Computed values

We ran PBEsol on tetragonal Sr$_{2}$NaSiI in P4mm (+2% uniaxial strain parallel to [001]) and found that its wavenumber of the lowest-lying optical phonon at the Brillouin zone centre (negative if imaginary) is 43.41 cm⁻¹.

We ran HSE06@PBE on rhombohedral ZnHgSSe in R3m (+1.5% isotropic strain within the (0001) plane) and found that its theoretical band gap E$_{g}$ is 1.2 eV.

When orthorhombic CoLaBaO$_{4}$ in Aea2 is calculated with PBE+U, the maximum site-projected spin moment is 2.900 μB.

When trigonal MoTiN$_{2}$ in P3m1 is calculated with MACE-MPA-0 (machine-learned potential), the mean atomic volume is 10 Å³/atom.

We ran PBEsol on tetragonal YLiO$_{2}$ in I4$_{1}$/amd and found that its electron effective mass is 0.47 m_e.

When W4S3Se2Te3 in Pm (+1.5% biaxial strain in the (001) plane) is calculated with rev-vdW-DF2, the mean atomic volume is 23 Å³/atom.

We ran LDA on trigonal TiSSe in P3m1 and found that its mean atomic volume is 19 Å³/atom.

We ran LDA on monoclinic Ge$_{5}$C$_{7}$ in Cm (-2.25% isotropic strain within the (010) plane) and found that its DOS within ~0.4 eV of E$_{F}$ is 0.132 states/eV per atom.

We ran PET-OMat-S (machine-learned potential) on orthorhombic NbV$_{2}$TiO$_{8}$ in Cmmm (under biaxial strain of -1.5% in the (001) plane, other dimensions fixed) and found that its strain energy is 6.687 meV per atom and its mean in-plane normal stress in the tension-positive convention is -6.570 GPa.

We ran LDA on orthorhombic AgF$_{2}$ (+2% isotropic strain within the (001) plane) and found that its DOS within ~0.4 eV of E$_{F}$ is 0.515 states/eV per atom.

When hcp Al (-0.8% isotropic strain within the (0001) plane) is calculated with PBE, the DOS within ~0.2 eV of E$_{F}$ is 0.423 states/eV per atom, the strain energy is 1.501 meV per atom and the mean in-plane normal stress in the tension-positive convention is -1.741 GPa.

We ran PBE on rock-salt HfC in Fm-3m (-3% biaxial strain in the (001) plane, other dimensions held) and found that its DOS within ~0.2 eV of E$_{F}$ is 0.139 states/eV per atom, its strain energy is 49.33 meV per atom and its mean in-plane normal stress in the tension-positive convention is -22.09 GPa.

When monoclinic Ge$_{3}$CO$_{8}$ in C2 is calculated with PBEsol, the electron effective mass is 0.49 m_e.

We ran r2SCAN on tetragonal Cu$_{2}$Mg in I4/mmm and found that its heat of formation is 0.0 eV/atom. Measurements on Cu2Mg (C15, Fd-3m) find a formation enthalpy of -35 kJ/mol.

We ran MS2 on HfPtSi in F-43m (-1% biaxial strain in the (110) plane) and found that its strain energy is 3.522 meV per atom and its mean in-plane normal stress in the tension-positive convention is -3.067 GPa.

When cubic MnW in Pm$\bar{3}$m is calculated with PBEsol (remark: not the ground state; without LO-TO splitting), the ω$_{max}$(Γ) is 148 cm⁻¹.

When fluorite-type CoSi2 in Fm-3m is calculated with PBE, the mean atomic volume is 13 Å³/atom. As measured, CoSi2 (Fm-3m) has a volume of 12.87 Å³/atom (diffraction).

When Hg4SSe2Te in P3m1 is calculated with MACE-MPA-0 (machine-learned potential), the wavenumber of the lowest-lying optical phonon at the Brillouin zone centre (negative if imaginary) is 12.67 cm⁻¹.

We ran PET-OMat-S (machine-learned potential) on monoclinic Ga$_{8}$In$_{2}$As$_{5}$Sb$_{5}$ in Cm (+2% isotropic strain within the (001) plane) and found that its strain energy is 6.491 meV per atom and its mean in-plane normal stress in the tension-positive convention is 1.814 GPa.

We ran PET-OMAD-S (machine-learned potential) on Hg6ZnSeTe6 in R3m (-1% uniaxial strain along [0001]) and found that its mean atomic volume is 33 Å³/atom.

We ran PBE on tetragonal NiCo$_{3}$Si$_{8}$ in I4/mmm (-0.75% uniaxial strain parallel to [110]) and found that its average transverse strain is 0.241 %.

We ran revPBE on tetragonal CuRu$_{2}$ in P4/mmm and found that its DOS within ~0.2 eV of E$_{F}$ is 1.532 states/eV per atom and its mean carrier speed at the Fermi energy is 3.726 10⁵ m/s.

We ran PW91 on a 2D sheet of SbGaSe$_{2}$Te (biaxial in-plane strain ε = +0.5%) (remark: doubtful) and found that its ionization potential is 4.6 eV.

When trigonal Y$_{2}$O$_{3}$ in P$\bar{3}$m1 (keeping the Gd$_{2}$O$_{3}$ lattice) is calculated with PET-OMat-S (machine-learned potential), the C$_{11}$ is 191.2 GPa, the C$_{12}$ is 97.94 GPa, the C$_{13}$ is 70.99 GPa, the C$_{33}$ is 134.6 GPa and the C$_{44}$ is 58.97 GPa.